DFT results

Q: What does r2SCAN meta-GGA give for triclinic Cs₂Ta(O₂)F₅ (P1, #1)?
A: The volume is 18.9 Å³/atom.

Q: What does HSE06 hybrid DFT give for triclinic LiAuI₄ (P-1, #2)?
A: The volume is 40.4 Å³/atom.
Experimentally, LiAuI4 (P21/c) has a volume of 33.09 Å³/atom (diffraction).

Q: What does PBE+U give for monoclinic Mn(SO₄)(OH) (C2/c, #15)?
A: The volume is 11.8 Å³/atom.

Q: What does r2SCAN meta-GGA give for monoclinic RbNaSi₂H₆ (Cm, #8)?
A: The volume is 16.5 Å³/atom.

Q: What does r2SCAN+U+rVV10 give for triclinic Mn₂GeO₅ (P-1, #2)?
A: The volume is 10.1 Å³/atom.

Task: estimate the r2SCAN+U result for rhombohedral FeVWO₇ (R3, #146).
Answer: volume 17.9 Å³/atom

Q: What does DFT (PBE) give for monoclinic PbSeO₃ (P2₁/c, #14)?
A: The volume is 17.7 Å³/atom.
When PbSeO3 (P21/m) is measured, the volume is 16.00 Å³/atom (diffraction).

Task: estimate the r2SCAN meta-GGA result for tetragonal Co₂Pd₂Pt (P4₁2₁2, #92).
Answer: volume 13.6 Å³/atom

Task: estimate the HSE06 hybrid DFT result for trigonal Sr₂LaN₂Cl (P-3m1, #164).
Answer: volume 21.3 Å³/atom

Q: What does r2SCAN+rVV10 give for monoclinic BeAs₂ (C2/c, #15)?
A: The volume is 18.7 Å³/atom.

Task: estimate the r2SCAN+rVV10 result for trigonal LiMo₂S₄F (P3m1, #156).
Answer: volume 16.1 Å³/atom

Q: What does r2SCAN meta-GGA give for V2NiB2 (Immm)?
A: The volume is 9.3 Å³/atom.

Q: What does r2SCAN+D4 give for cubic SeBr₃Cl (I-43m, #217)?
A: The volume is 30.3 Å³/atom.

Task: estimate the HSE06 hybrid DFT result for Li2MgZnP2 (R3m).
Answer: volume 16.8 Å³/atom

Q: What does r2SCAN meta-GGA give for orthorhombic Th₃Mn₂Co₂Si₄ (Immm, #71)?
A: The volume is 18.5 Å³/atom.

Q: What does r2SCAN+rVV10 give for orthorhombic Ba(OH)₂·H₂O (Pnn2, #34)?
A: The volume is 10.2 Å³/atom.

Task: estimate the r2SCAN+D4 result for LiGaTe2 (P41212).
Answer: volume 30.9 Å³/atom

Task: estimate the r2SCAN meta-GGA result for monoclinic BaSrSnO₄ (C2/m, #12).
Answer: volume 15.6 Å³/atom

Q: What does r2SCAN+rVV10 give for Mg2Te (I-4m2)?
A: The volume is 40.3 Å³/atom.

Task: estimate the r2SCAN meta-GGA result for orthorhombic NaSb₃O₈ (I222, #23).
Answer: volume 11.8 Å³/atom

Q: What does r2SCAN+rVV10 give for monoclinic K₂UTe₃ (C2/m, #12)?
A: The volume is 37.4 Å³/atom.
Experimentally, K2UTe3 (C2/m) has a volume of 37.38 Å³/atom (diffraction).

Q: What does r2SCAN+U give for monoclinic MgCo₂MnO₄ (P2, #3)?
A: The volume is 9.9 Å³/atom.

Task: estimate the PBE0 result for NaLuHgF6 (P-3).
Answer: volume 12.2 Å³/atom

Q: What does r2SCAN meta-GGA give for cubic TaV₃Re₄ (Im-3m, #229)?
A: The volume is 14.4 Å³/atom.